| Crystal | Space group | System | lab value | Theory | Bulk modulus [GPa] |
|---|---|---|---|---|---|
| ordered AlAs0.5Sb0.5 | P-4m2 | - | - | PBE+D3 | 59 |
| RuSe2 (ruthenium diselenide) | Pa-3 | - | - | LDA | 159 |
| Ti3W3Al2C4 | P3m1 | - | - | PET-OMat-S (machine-learned potential) | 187 |
| Si (silicon) | - | at p = 8 GPa | Si (Fd-3m) at ambient pressure: bulk modulus 99.2 GPa | PBEsol | 126 |
| YP (yttrium phosphide) | F-43m | - | - | PBE | 56 |
| SnSi5Ge6 | P3m1 | - | - | PET-OMat-S (machine-learned potential) | 66 |
| wurtzite cadmium selenide | - | - | bulk modulus 53 GPa (wurtzite) | PET-OMAD-S (machine-learned potential) | 51 |
| cubic tin telluride | - | - | bulk modulus 45.7 GPa (cubic, single crystal, 80 K, from single-crystal elastic constants) | r2SCAN | 44 |
| TaMoCuAl5 | P4/mmm | - | - | PBEsol | 147 |
| YLuAl2O6 | P-3m1 | - | - | MACE-MPA-0 (machine-learned potential) | 172 |
| MgO | Fm-3m | - | bulk modulus 160 GPa (NaCl-type cubic, powder, 300 K, synchrotron XRD in diamond-anvil cell) | PBEsol | 161 |
| HfSiC2 | P-6m2 | - | - | r2SCAN+rVV10 | 159 |
| ZrNbNO3 | P2_1 | - | - | PBEsol | 220 |
| InBNP | P3m1 | - | - | PBE | 125 |
| GaN | Fm-3m | on the lattice of AlN | GaN (NaCl type, Fm-3m): bulk modulus 208 GPa (bulk material, high-pressure phase, high-pressure X-ray diffraction) | PBEsol | 400 |
| CsCl-type LaIn | - | - | - | PBEsol | 54 |
| ScInGa2O6 | Cm | - | - | SevenNet-0+D3(BJ) (machine-learned potential) | 118 |
| rorisite (CaFCl) | P4/nmm | - | - | PET-OMat-S (machine-learned potential) | 49 |
| Rb2Cs2PBr | R-3m | same cell size and shape as Rb2Cs2PCl | - | PET-MAD-S 1.6 (machine-learned potential) | 13 |
| ordered Sc0.8Ga0.2N | Immm | - | - | SevenNet-0 (machine-learned potential) | 206 |
| ordered In0.4Ga0.4Al0.2P | C2 | C2-ordered | - | GFN1-xTB (tight binding) | 72 |
| Ca3BAsO3 | P6_3/mmc | - | - | MACE-MPA-0 (machine-learned potential) | 59 |
| KMgBO3 | P6_3/mmc | - | - | PBEsol | 108 |
| Cs2VPbCl6 | Fm-3m | - | - | PBEsol | 33 |
| GaAlNAs | Pmm2 | - | - | PET-MAD-S 1.6 (machine-learned potential) | 107 |
| rocksalt indium arsenide | Fm-3m | - | bulk modulus 40.6 GPa (rock-salt, high-pressure phase, extrapolated to zero pressure, EDXD) | RPBE | 57 |
| Ba2ZrNbO6 | Fm-3m | - | - | MACE-MPA-0 (machine-learned potential) | 150 |
| Y3Sc2InN6 | P3m1 | - | - | PET-OMAD-S (machine-learned potential) | 175 |
| MgZrCSe | P3m1 | - | - | PET-OMAD-S+D3(BJ) (machine-learned potential) | 50 |
| SnS2 | Pa-3 | - | SnS2 (berndtite, P-3m1): bulk modulus 29 GPa (single crystal, linear P-V fit to 5 GPa, static compression) | PBE | 72 |
| Co2NiAg | R3m | - | - | MACE-MPA-0 (machine-learned potential) | 154 |
| Sn2Ge5C | P3m1 | - | - | MACE-MPA-0 (machine-learned potential) | 54 |